Computed values

Formula, Symmetry, System, Theory, Remark, Result, experiment
orthorhombic MgSiN2, #33, +1% (010) biaxial strain, DFT (PBEsol), -, average electron effective mass 0.35 m0, -
Rb2SeBr6, #225, cell parameters taken from K2SeBr6, HSE06@PBE, -, theoretical band gap E_g 2.42 eV, -
Cd2ZnCl6, #12, +0.8% (010) biaxial strain, DFT (LDA), -, average electron effective mass 0.32 m0, -
Mg2CdZnO4, Pm, -, DFT (PBEsol), -, polycrystalline shear wave velocity 2.749 km/s; Debye temperature from elastic constants 393.4 K, -
Cr2TiS4, C2/m, +1% uniaxial strain along [001], DFT (PBEsol), -, theoretical band gap E_g 0.00 eV, -
Sr2ZrSnO6, #83, -, DFT (PBE), -, average electron effective mass 0.43 m0, -
NiRu3Si8, #221, -, MACE-MPA-0 (machine-learned potential), -, elastic stiffness c11 156.1 GPa; elastic stiffness c12 171.3 GPa; elastic stiffness c44 32.57 GPa, -
cubic RbCdF3, #221, "[001], [110] shear strain component = +0.75%", TPSS, -, average electron effective mass 0.44 m0, -
CsSnClBr2, #123, -, MACE-MPA-0+D3(BJ) (machine-learned potential), -, polycrystalline shear modulus in the Voigt-Reuss-Hill approximation 10.73 GPa; E_Hill 27.49 GPa; elastic stiffness c11 48.07 GPa; elastic stiffness c12 5.82 GPa; elastic stiffness c13 7.91 GPa; elastic stiffness c33 49.09 GPa, -
SnGe2Se3, P-3m1, -0.5% biaxial strain in the (0001) plane, DFT (PBE), -, unit-cell edge length a 4.073 Å; c 10.11 Å; density 5.727 g cm⁻³; mean nearest-neighbour distance 2.870 Å; minimum first-shell distance around Sn 2.992 Å; longest Sn–X distance (X = first-shell neighbor) 2.992 Å, -
Al2PAs, F-43m, -, DFT (PBEsol), -, V/N 21.7 Å^3/atom, -
2H-SiGe, -, +3% (0001) biaxial strain, rSCAN, -, V/N 22.5 Å^3/atom, -
Ga2AlAs3, #44, -, PET-OMat-S (machine-learned potential), -, lowest zone-centre optic mode frequency (negative when imaginary) 75.60 cm-1, -
GeZrO4, #65, -1% uniaxial deformation along [010], WC, -, V/N 11.1 Å^3/atom, unstrained GeZrO4 (I41/a): volume = 10.41 Å³/atom (diffraction)
Si7C4Ge3, #160, at p = 3 GPa, DFT (r2SCAN), -, theoretical band gap E_g 0.00 eV, -
BaCaW2O8, #82, -, DFT (PBEsol), doubtful, direction-averaged hole mass m_h (harmonic mean) 2.375 m0, -